First-principles data

monoclinic ScGa3O6 (Cm, monoclinic)
functional: HSEsol
calculated band gap: 4.1 eV

3C-SiC (F-43m)
functional: SevenNet-0 (machine-learned potential)
energy relative to the P63mc structure: -3.00 meV/atom

orthorhombic CoAgCu2 (Pmm2, orthorhombic)
functional: DFT-LDA
net magnetic moment: 0.4 μB/atom

CoAl (P213)
functional: DFT (PBE)
lowest optical phonon at the zone centre (negative if imaginary): 138.1 cm⁻¹

InCu7O4 (C2/m)
functional: DFT (PBE)
mean electron effective mass: 0.20 m_e

InI3, sheet
functional: WC
ionization energy: 6.3 eV

HfZrSn2Se8, 2D slab, in-plane uniaxial ε = +2.4%, ⊥ shortest lattice translation, other dimensions kept constant
functional: vdW-DF2
work function: 6.1 eV

tetragonal ordered Mg0.2Zn0.8O (I-4m2, tetragonal), biaxially strained by -1.5% in the (100) plane
functional: DFT-LDA
hole mass (harmonic mean over directions): 0.550 m_e

orthorhombic ordered MnP0.5As0.5 (Pmc21, orthorhombic), (001) plane strained biaxially by +1.5%, remaining dimensions unchanged
functional: SevenNet-0 (machine-learned potential)
energy relative to the unstrained cell: 4.494 meV/atom
mean in-plane stress, positive in tension: 3.520 GPa

W2SSe3 (P-3m1), P-3m1 order with 5% unlike pairs
functional: rev-vdW-DF2
energy relative to the P-3m1 order with 20% unlike pairs: 0.130 meV/atom

PHF2 (P212121), -1.5% biaxial strain in the (001) plane
functional: r2SCAN+D3(BJ)
hole mass (harmonic mean over directions): 1.051 m_e
energy relative to the unstrained cell: 1.356 meV/atom
mean in-plane stress, positive in tension: -0.546 GPa

hexagonal LaVSe4 (P-6m2, hexagonal)
functional: optB88-vdW
remark: doubtful: it includes the strain energy of another functional's geometry
formation energy: -0.8 eV/atom

Tl3Cl2Br (P-6m2)
functional: DFT (PBE)
mean electron effective mass: 0.30 m_e

hexagonal Ti3CrMo2N6 (P-6, hexagonal), (0001) plane strained biaxially by +1.5%, remaining dimensions unchanged
functional: DFT (PBEsol)
net magnetic moment: 0.0 μB/atom

tetragonal SnAs2S2Te2 (I-4m2, tetragonal), fixed SnIn2S2Te2 cell
functional: DFT (PBE)
calculated band gap: 0.0 eV

orthorhombic W3VS8 (Imm2, orthorhombic), uniaxial strain ε = +0.5% along [100]
functional: GFN1-xTB (tight binding)
density of states within about 0.4 eV of the Fermi level: 0.387 states/eV per atom
energy relative to the unstrained cell: 0.265 meV/atom
uniaxial stress, positive in tension: 0.823 GPa

trigonal ordered W0.375Mo0.625N (P-3m1, trigonal), biaxially strained by -2% in the (0001) plane
functional: DFT (PBEsol)
volume: 10 Å³/atom

Tl2Ge2Cl3Br3 (P-4m2), at 1 GPa
functional: PET-OMat-S (machine-learned potential)
volume: 31 Å³/atom

alpha-zirconium
functional: revTPSS
volume: 23 Å³/atom
measured: volume = 23.28 Å³/atom (diffraction)

cubic boron monoarsenide (Fm-3m, cubic)
functional: PET-MAD-S 1.6 (machine-learned potential)
formation energy: 0.9 eV/atom

trigonal ordered Li9Si1.5Ge2.5 (P3m1, trigonal)
functional: DFT (PBE)
formation energy: -0.3 eV/atom

1T-hafnium disulphide
functional: PBE+D3(BJ)
remark: without LO-TO splitting
highest zone-center phonon frequency: 333 cm-1
measured: highest zone-centre phonon = 340.2 cm⁻¹ (1T, 300 K, Raman scattering)

GeSe, sheet, +0.75% biaxial strain in its plane
functional: DFT (PBE)
electron affinity: 3.4 eV

Al4Sb3P (P-43m)
functional: r2SCAN+D3(BJ)
bulk modulus: 65 GPa

hexagonal InBNSb (P-6m2, hexagonal)
functional: PBE+D3(BJ)
lowest optical phonon at the zone centre (negative if imaginary): -162.6 cm⁻¹

tetragonal zirconium silicon telluride (P4/nmm, tetragonal)
functional: r2SCAN+rVV10
remark: doubtful: it relaxed to a cell whose proportions differ from the given one's by over 8%
volume: 23 Å³/atom
measured: volume = 21.66 Å³/atom (295 K, diffraction)

monoclinic Co2Ni2SiGe3 (Pm, monoclinic)
functional: DFT (PBEsol)
volume: 13 Å³/atom

In2ScAlN4 (Pm), on the lattice of In2GaAlN4
functional: DFT-LDA
mean electron effective mass: 0.21 m_e

trigonal GaVC2 (P3m1, trigonal)
functional: PET-OMat-S (machine-learned potential)
volume: 12 Å³/atom

tetragonal Hf3BC2 (I4/mmm, tetragonal), at a pressure of 16 GPa
functional: DFT (PBE)
volume: 12 Å³/atom

Ag3Cu2NiIn2 (Amm2)
functional: PET-OMat-S (machine-learned potential)
formation energy: 0.0 eV/atom

Nb4S6SeTe (P3m1)
functional: PBE+D3(BJ)
volume: 20 Å³/atom